DFT results

- CoNiP [P4/nmm]: LDA (remark: without LO-TO splitting) highest-frequency Γ mode without LO–TO splitting 513 cm⁻¹
- ordered Ga0.5Al0.5P [C2/m], under 1 GPa: GGA-PBEsol (remark: doubtful) static dielectric constant κ 13.1
- AuCu [Pm-3m]: EAM (force field) (remark: without LO-TO splitting) highest-frequency Γ mode without LO–TO splitting 179 cm⁻¹
- manganese disulfide [P-3m1]: rVV10 average DOS within approximately ±0.2 eV of the Fermi level 0.341 states/eV per atom, average band velocity magnitude at E_F 2.182 10⁵ m/s, spin polarization P close to the Fermi level -45.39 %, max. atomic spin moment m_s 2.822 Bohr magnetons; vs experiment: MnS2 (Pa-3): ordered moment 5 μB (for Mn, 4.2 K)
- Cr3MoTi2 [R-3m]: GGA-PBEsol compression modulus 211 GPa
- Ga2NiZr6 [P-62m], under 2 GPa: PET-MAD-S 1.6 (machine-learned potential) (remark: without LO-TO splitting) highest-frequency Γ mode without LO–TO splitting 219 cm⁻¹
- RbZn4P3 [R-3m]: GGA-PBEsol elastic tensor component C33 88.92 GPa, elastic tensor component C44 26.14 GPa, Poisson's ratio (Hill) 0.251, longitudinal sound velocity v_l (polycrystalline) 4.732 km/s, isotropic aggregate V_S 2.730 km/s, elastic-constant Debye temperature T_D 332.7 K
- AlGaNP [P-4m2]: LDA average DOS within approximately ±0.2 eV of the Fermi level 0.086 states/eV per atom
- Au2BrCs3 [Immm]: GGA-PBEsol harmonic average of the effective mass of holes over crystal directions 0.834 m_0, Voigt–Reuss–Hill shear modulus 4.82 GPa, modulus of elasticity (Hill average) 12.58 GPa, Poisson's ratio (Hill) 0.305, longitudinal sound velocity v_l (polycrystalline) 1.802 km/s
- AsP2Sc4Te [Cmmm]: MS0 average DOS within approximately ±0.2 eV of the Fermi level 0.244 states/eV per atom
- Co2MgNb [P4/mmm], cell parameters taken from MgNbPt2: HSEsol lowest q = 0 optical phonon frequency ν_opt (minus sign if imaginary) 69.45 cm⁻¹
- GaInPSb [P2_1/m]: r²SCAN average DOS within approximately ±0.2 eV of the Fermi level 0.326 states/eV per atom
- Al3AsGaP3 [Pm]: GW (G0W0 from HSE06) computed direct gap E_g,dir 2.627 eV
- η-N2Ti3: r²SCAN average DOS within approximately ±0.2 eV of the Fermi level 0.626 states/eV per atom
- InPt2Ta2 [I4/mmm]: GGA-PBEsol average DOS within approximately ±0.2 eV of the Fermi level 0.434 states/eV per atom, isotropically averaged Drude plasma energy 4.571 eV, intraband plasma energy for polarisation parallel to the basal plane 5.097 eV, bare c-axis plasma frequency ω_p,c 3.275 eV, ρ_0λ averaged over transport directions 14.35 10⁻¹⁶ Ω m², bulk resistivity × MFP, basal plane 11.64 10⁻¹⁶ Ω m²
- ZrNbB4 [Pmmm], 1 + 1 superlattice: r²SCAN average DOS within approximately ±0.4 eV of the Fermi level 0.249 states/eV per atom, isotropically averaged Drude plasma energy 6.447 eV, ρ_0λ averaged over transport directions 9.993 10⁻¹⁶ Ω m²
- AlHf2Zr [P4/mmm]: GGA-PBEsol formation enthalpy -0.27 eV atom⁻¹
- cadmium oxide [R3m]: revTPSS energy difference ΔE with respect to the zincblende phase -8.52 meV per atom
- La2LuO6Sc [P2_1/c]: HSE computed direct gap E_g,dir 6.117 eV
- AlAuN2Zr4 [P-6m2]: r2SCAN+SOC atomic volume 16.4 Å^3/atom
- Cl6Na2PbSn [R3]: PET-OMAD-S (machine-learned potential) formation enthalpy -1.39 eV atom⁻¹
- silver diphosphide [P2_1/c]: r²SCAN lowest q = 0 optical phonon frequency ν_opt (minus sign if imaginary) 53.08 cm⁻¹, average κ_L at 300 K 1.259 W/m·K, directionally averaged lattice thermal conductivity at 300 K without isotope scattering 1.260 W/m·K; vs experiment: thermal conductivity 1.2 W/(m K) (polycrystal, 295 K, less the electrons' part, lattice part of the measured thermal conductivity)
- GaIrMg [I4mm]: r²SCAN atomic volume 15.1 Å^3/atom
- FePTe [P2_1/c], cell parameters taken from FeAsTe: r²SCAN computed direct gap E_g,dir 1.034 eV